{"compound": "wurtzite CdTe", "space_group": "P63mc", "system": "at 6 GPa", "method": "LDA", "calculated smallest direct gap [eV]": 0.995, "lab value": "CdTe (P63mc): band gap = 1.47 eV (film, UV-Vis absorption)"}
{"compound": "half-Heusler CoTiSb", "space_group": "F-43m, no. 216", "system": "under 8 GPa pressure", "method": "GW (G₀W₀@PBE)", "calculated smallest direct gap [eV]": 2.053}